yttrium zirconate pyrochlore, start: r²SCAN
functional: G₀W₀@r²SCAN
minimum direct G0W0 band gap (r2SCAN starting point): 4.98 eV
lowest direct bandgap relative to the fundamental bandgap (one-shot GW from r2SCAN): 0.04 eV

LiSrAs [Pnma], (001) surface
functional: r2SCAN
surface energy: 0.74 J/m^2

barium tantalum oxynitride [P4/mmm, tetragonal]
functional: HSE06
calculated minimum direct band gap: 1.55 eV
calculated E<sub>g</sub> (with SOC): 1.44 eV
experiment: BaTaO2N (cubic perovskite, Pm-3m): band gap 1.8 eV (powder, diffuse reflectance)

CrRh4Pt4 [I4/mmm]
functional: r2SCAN
cell volume per atom: 14.3 Å3/atom

intermetallic NaBaCa [Imma, orthorhombic]
functional: r²SCAN+rVV10
G: 8 GPa
Young's modulus E: 20 GPa

K<sub>2</sub>ZrGe<sub>2</sub>O<sub>7</sub> [C2/c, monoclinic]
functional: r2SCAN
mass per unit volume: 4.08 g/cc
E<sub>hull</sub> (compound itself excluded from the hull): -43 meV/atom
cohesive energy: 5.35 eV/atom

V3Mn2Ru [P4/mmm]
functional: r2SCAN
heat of formation: -0.26 eV/atom

SmNbN<sub>2</sub> (samarium niobium nitride) [Pnma, orthorhombic], (1 0 2) slab
functional: r2SCAN
surface energy: 1.77 J/m^2

InSiS<sub>3</sub> [R-3, rhombohedral]
functional: r2SCAN
bulk modulus K: 27 GPa

Ho<sub>2</sub>TeSe<sub>2</sub> [Immm, orthorhombic]
functional: r²SCAN+rVV10
bulk modulus K: 46 GPa

CuAlTe2 [I-42d]
functional: HSE06
calculated minimum direct band gap: 2.22 eV
calculated E<sub>g</sub> (with SOC): 2.02 eV
mass per unit volume: 5.19 g/cc
E<sub>hull</sub> (compound itself excluded from the hull): -71 meV/atom
experiment: band gap 2.06 eV (approximate), band gap 2.06 eV (chalcopyrite, 300 K), density 5.5 g/cm³ (chalcopyrite)

Ga<sub>2</sub>BiSb (gallium bismuth antimonide) [I-42d, tetragonal]
functional: r2SCAN
heat of formation: -0.13 eV/atom

intermetallic Mg<sub>3</sub>Al<sub>2</sub>(5 2 0) slab [P4<sub>1</sub>32, cubic]
functional: r2SCAN
work function φ: 3.84 eV

Ti3ZnO [Pm-3m]
functional: r²SCAN+rVV10
bulk modulus K: 156 GPa

K3TaTe4 [Pnma]
functional: r²SCAN+rVV10
mass per unit volume: 4.35 g/cc
E<sub>hull</sub> (compound itself excluded from the hull): -64 meV/atom
cohesive energy: 3.58 eV/atom

CeAuGe [P63mc]
functional: r2SCAN
remark: the magnetic order is undecided
maximum local magnetic moment: 1.02 μB
net magnetization: 0.00 T
magnitude of the spin polarization at the Fermi level: 0.00 %
experiment: ordered moment 1.05 μB (for Ce, 1.5 K, neutron powder diffraction)